LAK gives monoclinic ZrO2 in P21/c a volume per atom of 12.2 Å^3/atom. Measurements on ZrO2 (P21/c) find a volume of 11.74 Å³/atom (diffraction).

PBEsol predicts that CsDyZnTe3 in Cmcm has a volume per atom of 34.9 Å^3/atom. Experimentally, it has a volume of 35.46 Å³/atom (153 K, diffraction).

B3LYP gives RbInS2 in C2/c a computed VBM–CBM gap of 3.29 eV.

HSE06 gives vacancy-ordered double perovskite Cs2SnI6 (remark: the highest polar mode's) a zone-center TO phonon frequency of 163 1/cm.

BLYP gives CsCl-type CoAl a B0 of 165 GPa. In experiments on it, the bulk modulus is 162 GPa (CsCl type).

AM05 gives CsCl-type LaAg an enthalpy of formation of -0.22 eV atom⁻¹.

HSEsol gives zinc-blende GaSb (remark: without LO-TO splitting) a highest Γ-point phonon frequency of 232 1/cm. Measurements on it find a highest zone-centre phonon of 225.6 cm⁻¹ (zinc blende, Raman scattering).

optB86b-vdW gives monoclinic Cu2SnS3 a volume per atom of 20.2 Å^3/atom. When it is measured, the volume is 20.11 Å³/atom (diffraction).

HSEsol gives SrCu2O2 in I41/amd an enthalpy of formation of -1.49 eV atom⁻¹.

BLYP predicts that corundum-type V2O3 has a volume per atom of 10.2 Å^3/atom. When it is measured, the volume is 9.88 Å³/atom (diffraction).

vdW-DF3-opt2 gives wolframite-type MgWO4 in P2/c an enthalpy of formation of -2.64 eV atom⁻¹. Experiment gives it a formation enthalpy of -345.2 kcal/mol, or -2.495 eV/atom (298 K).

PBE0 gives LuNiC2 in Amm2 a volume per atom of 11.5 Å^3/atom.

PBE+D3 predicts that Tl4Ta2S11 in P-1 (remark: D3 may have made this false) has a lattice parameter along the a axis of 8.090 angstrom, a unit-cell parameter b of 8.874 angstrom, a length of lattice vector c of 13.239 angstrom, an α of 71.14 deg, a lattice angle β of 89.33 deg and a unit-cell parameter γ of 85.73 deg.

r²SCAN+rVV10 predicts that BaMn2As2 in I4/mmm has an enthalpy of formation of -1.00 eV atom⁻¹.

PBEsol gives benitoite (BaTiSi3O9) a computed VBM–CBM gap of 3.31 eV.

r²SCAN0 gives Fe2BP3O12 in P63/m a volume per atom of 11.4 Å^3/atom. Experiment gives it a volume of 11.49 Å³/atom (293 K, diffraction).

PBE+D3 gives Rb2AgVS4 in Fddd a computed direct gap Eg^dir of 1.47 eV.

HSE06 gives B3 AlAs a lattice parameter along the a axis of 5.688 angstrom. When it is measured, a = 5.662 Å (cubic).

HSEsol predicts that Li2In2SiSe6 in Cc has a lattice parameter along the a axis of 12.596 angstrom, a unit-cell parameter b of 7.368 angstrom, a length of lattice vector c of 12.545 angstrom and a lattice angle β of 109.85 deg. In experiments on it, a = 12.621, b = 7.379, c = 12.58 Å (single crystal, 296 K, single-crystal diffraction, on the paper's own axes).

revPBE+D3 predicts that Cd4As2I3 in Pa-3 has an enthalpy of formation of -0.29 eV atom⁻¹.

r²SCAN, Reuss's bound at 300 K gives hexagonal La2O3 in P-3m1 a B0 of 111 GPa. As measured, La2O3 (P-3m1) has a bulk modulus of 102 GPa (powder, high-pressure X-ray diffraction).

HSE06 predicts that Cs2AgBiCl6 double perovskite has a single-crystal elastic constant C33 of 36.5 GPa, a single-crystal elastic constant C44 of 7.8 GPa and a single-crystal elastic constant C66 of 7.8 GPa. Measurements on it find a C44 of 8.55 GPa (single crystal, 293 K, Brillouin light scattering).

optB86b-vdW predicts that ThCr2Si2-type BaPd2As2 has a lattice parameter along the a axis of 4.500 angstrom and a length of lattice vector c of 10.401 angstrom. Experimentally, it has a = 4.486, c = 10.315 Å (high-temperature form, ThCr2Si2 type).

PBEsol predicts that B2 ScAl has an enthalpy of formation of -0.47 eV atom⁻¹.

vdW-DF3-opt2 predicts that full-Heusler Ru2VGe has a lattice parameter along the a axis of 5.986 angstrom.

PBE gives rock-salt BaS in Fm-3m a computed direct gap Eg^dir of 2.35 eV. When it is measured, the smallest direct gap is 3.94 eV (NaCl structure, 2 K, at X).

r²SCAN predicts that tetragonal Fe2B in I4/mcm has a magnetic moment of 1.55 Bohr magnetons per atom. In experiments on it, the saturation moment per atom is 1.27 μB (0 K, absolute saturation).

HSE06+D3 gives zinc-blende BP a computed VBM–CBM gap of 1.91 eV. Experiment gives BP (F-43m) a band gap of 2.0 eV (adamantine, 300 K).

PBEsol gives Cr5Si3 in I4/mcm a volume per atom of 11.4 Å^3/atom. When it is measured, the volume is 12.18 Å³/atom (diffraction).

r²SCANh predicts that Cs2Hg3I8 in Cm has an enthalpy of formation of -0.86 eV atom⁻¹.

BEEF-vdW gives H-form P4O10 a volume per atom of 15.4 Å^3/atom. As measured, it has a volume of 14.59 Å³/atom (diffraction).

r²SCAN predicts that cooperite (PtS) has a computed direct gap Eg^dir of 0.78 eV. Experiment gives it an optical gap of 0.8 eV (298 K).